C6H4Cl2N2O (C2/c): theory against experiment

Volume: experiment: 12.30 Å³/atom (298 K, diffraction) | calculated: r2SCAN+rVV10 11.44 Å³/atom